Computed values

crystal; space group; case; theory; remark; result; observed
wurtzite GaP; P6_3mc; Ca incorporated on the Ga sublattice (CaGa), 1 of 18 replaced; HSE06; doubtful: the k-mesh, or the interpolation on it, may be too coarse; calculated largest gap near EF 1.728 eV; GaP (P63mc): band gap = 2.19 eV (nanostructure, film, 10 K, photoluminescence excitation)
tetragonal Mg23ScB8N24; I4/mmm; -; optPBE-vdW; -; "calculated largest gap near EF 0.374 eV; calculated E_LUMO − E_HOMO 0.000 eV"; -
monoclinic In3Ga3PSb5; Cm; Hg incorporated on the In sublattice (HgIn) (next to 1 P and 3 Sb), 1 of 9 replaced; HSE06; -; "calculated largest gap near EF 0.206 eV; calculated E_LUMO − E_HOMO 0.000 eV"; -
γ-Ba4Ta2O9; P6_3/m; -; DD-RSH-CAM; -; "calculated largest gap near EF 7.120 eV; calculated E_LUMO − E_HOMO 7.120 eV"; -
orthorhombic In2SnMoO8; Cmmm; -; HSE06; -; "calculated largest gap near EF 2.232 eV; calculated E_LUMO − E_HOMO 2.232 eV"; -
trigonal ordered Mg0.25Hg0.25Zn0.5Te; P3m1; neutral Mg vacancy defect (VMg), 32 atoms per supercell; DD-PBE0; doubtful: the moment doesn't fit the electron count, so bands are partly filled on this k-mesh; "calculated largest gap near EF 0.926 eV; calculated E_LUMO − E_HOMO 0.000 eV; total magnetic moment per cell 1 μ_B; maximum spin magnetic moment on a single atom 0.241 μ_B"; -
BaTiO3; Amm2; Lu substituting for Ba, 25% Lu; HSE12; -; "calculated largest gap near EF 3.932 eV; calculated E_LUMO − E_HOMO 0.000 eV"; undoped BaTiO3 (perovskite, P4mm): band gap = 3.3 eV (approximate)
TiGeTe4; -; neutral Te antisite on the Ti site (TeTi) in a sheet, 36 atoms per supercell; HSEsol+SOC; -; "calculated largest gap near EF 0.873 eV; calculated E_LUMO − E_HOMO 0.873 eV"; -
cubic Rb2AgCrCl6; Fm-3m; neutral Rb antisite on the Ag site (RbAg), 40 atoms per supercell; HSE06; -; "calculated largest gap near EF 2.771 eV; calculated E_LUMO − E_HOMO 2.771 eV; total magnetic moment per cell 12 μ_B; maximum spin magnetic moment on a single atom 2.903 μ_B"; -
BaYBSe4; P21/m; Cl substituting for Se (site 1 of 3), 1 in 16; r²SCAN; doubtful; calculated largest gap near EF 0.784 eV; -
cubic ordered Sc2Cd0.5Zn0.5O4; F-43m; -; N12-SX; -; "calculated largest gap near EF 4.843 eV; calculated E_LUMO − E_HOMO 4.843 eV"; -
rhombohedral Ba2LaRuO6; R-3; -; HSE06; not the ground state; "calculated largest gap near EF 2.260 eV; calculated E_LUMO − E_HOMO 2.260 eV; maximum spin magnetic moment on a single atom 1.905 μ_B"; Ba2LaRuO6 (P-1): ordered moment = 1.96 μB (powder, for Ru, neutron diffraction)